Calculated properties

As measured, Co4N (Pm-3m) has an ordered moment of 1.48 μB (film, for Co, 300 K, XMCD). Calculations on the cobalt nitride Co₄N (Cmcm) with GGA-PBE yield a largest atomic magnetic moment of 1.95 Bohr magnetons, a magnetization of 1.27 T, a magnitude of the spin polarisation P at the Fermi energy of 62 % and a ferromagnetic stabilization energy relative to the lowest competing magnetic order of 48 meV per magnetic atom.
As measured, KMnCl3 (β, Pnma) has an ordered moment of 3.78 μB (for Mn, spiral magnetic structure). Calculations on KMnCl3 (Imma) with r²SCAN+U yield a largest atomic magnetic moment of 4.48 Bohr magnetons, a magnetization of 0.00 T and a ferromagnetic stabilization energy relative to the lowest competing magnetic order of -27 meV per magnetic atom.
With r²SCAN+U, we obtain for the strontium manganese oxide SrMnO₂ (P2₁/m) a largest atomic magnetic moment of 4.06 Bohr magnetons, a magnetization of 0.00 T and a ferromagnetic stabilization energy relative to the lowest competing magnetic order of -64.9 meV per magnetic atom.
Calculations on the lithium manganese tantalum oxide LiMn₂TaO₆ (P312) with r²SCAN yield a largest atomic magnetic moment of 4.05 Bohr magnetons, a magnetization of 0.22 T and a ferromagnetic stabilization energy relative to the lowest competing magnetic order of -53 meV per magnetic atom.
Calculations on EuSr₂I₄Cl₂ (C2/c) with GGA-PBE yield a largest atomic magnetic moment of 6.85 Bohr magnetons, a magnetization of 0.18 T and a ferromagnetic stabilization energy relative to the lowest competing magnetic order of 0.0 meV per magnetic atom.
Calculations on the nickel manganese sulfide NiMn₃S₆ (C2/m) with r²SCAN yield a largest atomic magnetic moment of 3.49 Bohr magnetons, a magnetization of 0.61 T, a magnitude of the spin polarisation P at the Fermi energy of 100 % and a ferromagnetic stabilization energy relative to the lowest competing magnetic order of 47 meV per magnetic atom.
Calculations on BaCrF4 (R-3) with r²SCAN+U yield a largest atomic magnetic moment of 3.06 Bohr magnetons, a magnetization of 0.44 T and a ferromagnetic stabilization energy relative to the lowest competing magnetic order of 15 meV per magnetic atom.
Calculations on the scandium uranium oxide ScUO₄ (Ibam) with r²SCAN (remark: the magnetic order is undecided) yield a largest atomic magnetic moment of 0.88 Bohr magnetons, a magnetization of 0.16 T and a ferromagnetic stabilization energy relative to the lowest competing magnetic order of 0.0 meV per magnetic atom.
Calculations on Cr2AsO6 (P42/mnm) with r²SCAN yield a largest atomic magnetic moment of 2.10 Bohr magnetons, a magnetization of 0.69 T, a magnitude of the spin polarisation P at the Fermi energy of 100 % and a ferromagnetic stabilization energy relative to the lowest competing magnetic order of 18 meV per magnetic atom.
With GGA-PBE, we obtain for NaGdAu2Ge2 (P-3m1) a largest atomic magnetic moment of 6.95 Bohr magnetons, a magnetization of 0.00 T, a magnitude of the spin polarisation P at the Fermi energy of 0.0 % and a ferromagnetic stabilization energy relative to the lowest competing magnetic order of -1 meV per magnetic atom.
With r²SCAN, we obtain for the lutetium nickel boride Lu₂Ni₃B₆ (Cmmm) a largest atomic magnetic moment of 0.23 Bohr magnetons, a magnetization of 0.04 T, a magnitude of the spin polarisation P at the Fermi energy of 9 % and a ferromagnetic stabilization energy relative to the lowest competing magnetic order of 3 meV per magnetic atom.
Calculations on Na3Mn2FeO6 (C2/m) with r²SCAN+U+rVV10 yield a largest atomic magnetic moment of 3.96 Bohr magnetons, a magnetization of 0.00 T and a ferromagnetic stabilization energy relative to the lowest competing magnetic order of -25 meV per magnetic atom.
With r²SCAN, we obtain for the calcium manganese sulfide Ca₄MnS₅ (P4/nmm) a largest atomic magnetic moment of 3.90 Bohr magnetons, a magnetization of 0.00 T and a ferromagnetic stabilization energy relative to the lowest competing magnetic order of -570 meV per magnetic atom.
Calculations on SrBeCm₂O₅ (I4/mcm) with r²SCAN yield a largest atomic magnetic moment of 6.37 Bohr magnetons, a magnetization of 0.00 T and a ferromagnetic stabilization energy relative to the lowest competing magnetic order of -25 meV per magnetic atom.
Calculations on Ca2CrVO6 (P21/c) with r²SCAN+U yield a largest atomic magnetic moment of 2.28 Bohr magnetons, a magnetization of 0.00 T and a ferromagnetic stabilization energy relative to the lowest competing magnetic order of -34.4 meV per magnetic atom.
Calculations on intermetallic MnFeNi₄Ga₂ (R3̄m) with r²SCAN yield a largest atomic magnetic moment of 3.69 Bohr magnetons, a magnetization of 1.06 T, a magnitude of the spin polarisation P at the Fermi energy of 47 % and a ferromagnetic stabilization energy relative to the lowest competing magnetic order of 49 meV per magnetic atom.
In experiments on CoPd (alloy, Fm-3m), the saturation moment per atom is 1.165 μB (magnetic induction). In experiments on CoPd (phase not stated), the ordered moment is 1.97 μB (for Co, neutron diffraction). With r²SCAN, we obtain for intermetallic CoPd (P4/mmm) a largest atomic magnetic moment of 2.17 Bohr magnetons, a magnetization of 1.06 T, a magnitude of the spin polarisation P at the Fermi energy of 64 % and a ferromagnetic stabilization energy relative to the lowest competing magnetic order of 72 meV per magnetic atom.
Calculations on the lithium lanthanum cobalt oxide LiLa₄CoO₈ (Cmmm) with r²SCAN+U yield a largest atomic magnetic moment of 1.70 Bohr magnetons, a magnetization of 0.00 T and a ferromagnetic stabilization energy relative to the lowest competing magnetic order of -6 meV per magnetic atom.
Calculations on FeSbO₄ (I4₁md) with r²SCAN yield a largest atomic magnetic moment of 3.88 Bohr magnetons, a magnetization of 0.00 T and a ferromagnetic stabilization energy relative to the lowest competing magnetic order of -149 meV per magnetic atom.
With r²SCAN+U, we obtain for K2Fe5O10 (R3) a largest atomic magnetic moment of 3.77 Bohr magnetons, a magnetization of 0.00 T, a magnitude of the spin polarisation P at the Fermi energy of 0.0 % and a ferromagnetic stabilization energy relative to the lowest competing magnetic order of -103 meV per magnetic atom.
In the lab, FeOF (P42/mnm) shows an ordered moment of 4.8 μB (for Fe, 4.2 K). With r²SCAN+U, we obtain for FeOF (P42/m) a largest atomic magnetic moment of 3.88 Bohr magnetons, a magnetization of 0.00 T and a ferromagnetic stabilization energy relative to the lowest competing magnetic order of -213 meV per magnetic atom.
When Co2B (I4/mcm) is measured, the ordered moment is 0.764 μB (for Co, saturation magnetization). Calculations on the cobalt boride Co₂B (I4/mcm) with r²SCAN yield a largest atomic magnetic moment of 1.43 Bohr magnetons, a magnitude of the spin polarisation P at the Fermi energy of 47 % and a ferromagnetic stabilization energy relative to the lowest competing magnetic order of 122.3 meV per magnetic atom.
Calculations on intermetallic Nb₂Fe₄Co₇ (R3̄m) with GGA-PBE yield a largest atomic magnetic moment of 2.76 Bohr magnetons, a magnetization of 1.27 T, a magnitude of the spin polarisation P at the Fermi energy of 35 % and a ferromagnetic stabilization energy relative to the lowest competing magnetic order of 64 meV per magnetic atom.
With r²SCAN+U, we obtain for LiFe(TeO3)2 (P3) a largest atomic magnetic moment of 4.00 Bohr magnetons, a magnetization of 0.00 T and a ferromagnetic stabilization energy relative to the lowest competing magnetic order of -6 meV per magnetic atom.
Experiment gives FeScO3 (R3c) an ordered moment of 3.71 μB (for Fe, roughly, at 5 K). With r²SCAN+U, we obtain for the iron scandium oxide FeScO₃ (Pnma) a largest atomic magnetic moment of 3.83 Bohr magnetons, a magnetization of 0.00 T and a ferromagnetic stabilization energy relative to the lowest competing magnetic order of -184 meV per magnetic atom.
With HSE, we obtain for the vanadium oxide VO₂ (Pbca) a largest atomic magnetic moment of 0.77 Bohr magnetons, a magnetization of 0.38 T and a ferromagnetic stabilization energy relative to the lowest competing magnetic order of 10 meV per magnetic atom.
Calculations on the magnesium manganese telluride MgMnTe₂ (P4̄m2) with r²SCAN+rVV10 yield a largest atomic magnetic moment of 4.36 Bohr magnetons, a magnetization of 0.00 T and a ferromagnetic stabilization energy relative to the lowest competing magnetic order of -59 meV per magnetic atom.
Calculations on TlFeP₂O₈ (C2/m) with r²SCAN+U yield a largest atomic magnetic moment of 4.00 Bohr magnetons, a magnetization of 0.00 T and a ferromagnetic stabilization energy relative to the lowest competing magnetic order of -7 meV per magnetic atom.
Calculations on W2Mn3B5 (Amm2) with r²SCAN yield a largest atomic magnetic moment of 2.65 Bohr magnetons, a magnetization of 0.95 T, a magnitude of the spin polarisation P at the Fermi energy of 11 % and a ferromagnetic stabilization energy relative to the lowest competing magnetic order of 22.8 meV per magnetic atom.
Calculations on Ni3CoO4 (Pm-3m) with r²SCAN yield a largest atomic magnetic moment of 2.54 Bohr magnetons and a magnetization of 0.00 T.
Calculations on MnBe3 (P63/mmc) with r²SCAN yield a largest atomic magnetic moment of 2.65 Bohr magnetons, a magnetization of 0.81 T and a magnitude of the spin polarisation P at the Fermi energy of 2 %.
Calculations on the lutetium iron gallium carbide Lu₂Fe₂Ga₂C (C2/m) with r²SCAN yield a largest atomic magnetic moment of 2.23 Bohr magnetons, a magnetization of 0.00 T, a magnitude of the spin polarisation P at the Fermi energy of 0.0 % and a ferromagnetic stabilization energy relative to the lowest competing magnetic order of -106 meV per magnetic atom.